Simulation summary

## CaNbVO₆ (P-1, no. 2), P-1 configuration, 67% heteroatomic pairs
HLE17 results
computed band gap: 2.62 eV

## Hf₃PtS₇Se (P3m1, no. 156)
MACE-MPA-0+D3(BJ) (machine-learned potential) results
modulus of rigidity (Hill average): 24.41 GPa
modulus of elasticity (Hill average): 61.22 GPa
elastic stiffness coefficient c11: 150.2 GPa
elastic stiffness coefficient c12: 35.87 GPa
elastic stiffness coefficient c13: 12.69 GPa
elastic stiffness coefficient c33: 37.65 GPa

## MnPdGa2 (P4/mmm)
WC results
remark: not the ground state
D(E) averaged from about 0.2 eV below to about 0.2 eV above E_F: 0.437 states/eV per atom
Fermi velocity averaged over the Fermi surface: 4.308 10⁵ m/s
spin polarisation in the vicinity of the Fermi level: -35.83 %
largest single-site spin moment (m_max): 2.161 Bohr magnetons
magnetocrystalline anisotropy energy (positive for an easy axis): 0.136 meV/atom
MAE per unit volume (positive for easy-axis anisotropy): 1.602 MJ/m³

## Au₅Al (P4/mmm, no. 123), (001) biaxial strain, ε = +1.6%
optB88-vdW results
atomic volume: 17.9 A^3/atom

## LaAg2SbO2Se2 (P4mm)
rVV10 results
remark: doubtful: it includes the strain energy of another functional's geometry
enthalpy of formation: -1.34 eV atom⁻¹

## SrPtGa2Si (I4mm), at 2.5 GPa
LDA results
D(E) averaged from about 0.2 eV below to about 0.2 eV above E_F: 0.391 states/eV per atom

## lanthanum carbide (LaC₂) (Fm-3m, no. 225), using the LaN₂ cell parameters
MACE-MPA-0 (machine-learned potential) results
elastic stiffness coefficient c11: 44.02 GPa
elastic stiffness coefficient c12: 77.54 GPa
elastic stiffness coefficient c44: -2195 GPa

## Mn₄AlC₂As (P-6m2, no. 187), spin-restricted
GAM results
atomic volume: 10.4 A^3/atom

## Ta5VCoSb (Pmm2)
SevenNet-l3i5 (machine-learned potential) results
modulus of rigidity (Hill average): 62.92 GPa
modulus of elasticity (Hill average): 170.2 GPa
Poisson's ratio ν_H in the Hill approximation: 0.352
isotropic aggregate V_P: 4.476 km s⁻¹
isotropic aggregate V_S: 2.137 km s⁻¹
Debye temperature (elastic): 277.6 K

## MgRhCo2C (P4/mmm), +2.25% biaxial strain in the (001) plane
PBEsol results
magnetization M: 0.20 μB per atom

## VClBr₃ (Pmn2₁, no. 31), pressurized to 0.5 GPa
r²SCAN+D3(BJ) results
first-shell Cl bond distance (max.): 2.136 Å
relative change in volume ΔV/V_0: -4.851 %

## SnSi4Ge4C (Cm), +1.5% biaxial strain in the (100) plane
HSE06 results
strain-induced change in total energy: 5.316 meV/atom
average in-plane stress (σ_xx + σ_yy)/2 (tensile > 0): 2.788 GPa

## TaNbWMo (Imm2, no. 44)
LAK results
computed band gap: 0.00 eV

## In4AlP5 (I-4m2)
PBEsol results
effective mass of electrons: 0.08 m0

## C₆H₁₀ClNPbS₂ (P-1, no. 2)
r²SCAN+D3(BJ) results
effective mass of electrons: 1.82 m0

## Cu₂AlGaSSe₃ (P1, no. 1)
PBEsol results
atomic volume: 20.6 A^3/atom

## Co3Mn2Ru2Ni (P-4m2)
v2-sregTM results
D(E) averaged from about 0.2 eV below to about 0.2 eV above E_F: 1.077 states/eV per atom
spin polarisation in the vicinity of the Fermi level: 36.58 %
largest single-site spin moment (m_max): 2.376 Bohr magnetons

## Pd4NiCuSn2 (Pmmm), +4.5% shear strain between [010] and [001]
HSE06 results
D(E) averaged from about 0.2 eV below to about 0.2 eV above E_F: 0.311 states/eV per atom
strain-induced change in total energy: 6.449 meV/atom
shear stress σ_s: 3.083 GPa

## AgMgPS2O2 (C2)
PBEsol results
remark: without LO-TO splitting
ω_max(Γ): 1020 cm-1

## Ti₂TaSn (P4₂/mmc, no. 131), (001) biaxial strain, ε = -2%
optB88-vdW results
D(E) averaged from about 0.2 eV below to about 0.2 eV above E_F: 1.630 states/eV per atom

## Fe3Al2Si4 (Cmcm)
HISS results
D(E) averaged from about 0.4 eV below to about 0.4 eV above E_F: 0.115 states/eV per atom

## C₄H₆O₂S₂ (P-1, no. 2)
HSE06+D3 results
cell parameter a: 5.282 Å
lattice parameter b: 5.730 Å
c-axis length: 10.65 Å
calculated density: 1.642 g/cc
average nearest-neighbour interatomic distance: 1.202 Å
smallest first-neighbour distance of oxygen: 1.010 Å
experimental value: a = 5.291, b = 5.784, c = 10.625 Å (single crystal, 153 K, single-crystal X-ray diffraction, on the paper's own axes)

## V₆Cr₅Zn (Immm, no. 71)
PBEsol results
D(E) averaged from about 0.4 eV below to about 0.4 eV above E_F: 0.923 states/eV per atom
modulus of rigidity (Hill average): 65.08 GPa
modulus of elasticity (Hill average): 177.9 GPa
Poisson's ratio ν_H in the Hill approximation: 0.367
isotropic aggregate V_P: 6.558 km s⁻¹
isotropic aggregate V_S: 3.006 km s⁻¹

## CaLaSe₂ (P4/mmm, no. 123), (001) biaxial strain, ε = +1.5%
LDA results
atomic volume: 26.6 A^3/atom

## Ga2SeTe2 (Imm2)
PET-OMAD-S+D3(BJ) (machine-learned potential) results
remark: without LO-TO splitting
ω_max(Γ): 266 cm-1

## NiTi (P31m, no. 157)
OFR2 results
D(E) averaged from about 0.4 eV below to about 0.4 eV above E_F: 1.001 states/eV per atom
spin polarisation in the vicinity of the Fermi level: 18.66 %
largest single-site spin moment (m_max): 0.333 Bohr magnetons

## Hf₂SnS₄Se₂ (P3m1, no. 156), (0001) biaxial strain, ε = +1.5%
TASK results
computed lowest direct bandgap: 2.185 eV

## H₆InGaN₂F₆ (Cm, no. 8), (001) biaxial strain, ε = +1%
mBJ results
remark: doubtful
harmonic mean of the directional hole effective masses: 5.657 m0

## Pb₃ZnS₄ (Pmn2₁, no. 31)
PET-MAD-S 1.6 (machine-learned potential) results
lowest zone-center optical phonon frequency (negative if imaginary): -42.20 cm-1

## MoSn₂S₂Se₄ (P3m1, no. 156), pressurized to 3 GPa
r²SCAN+rVV10 results
reflectivity at 589 nm: 29.04 %
n(589 nm): 3.209
k at 589 nm: 0.611
n(193 nm): 2.188
k at 193 nm: 2.345

## ordered Sn₀.₂₅Ge₀.₆₂₅Si₀.₁₂₅ (Pmm2, no. 25)
HSE06 results
computed lowest direct bandgap: 0.337 eV

## V2Ni3Pd3 (Fmmm)
MACE-MPA-0 (machine-learned potential) results
remark: without LO-TO splitting
ω_max(Γ): 265 cm-1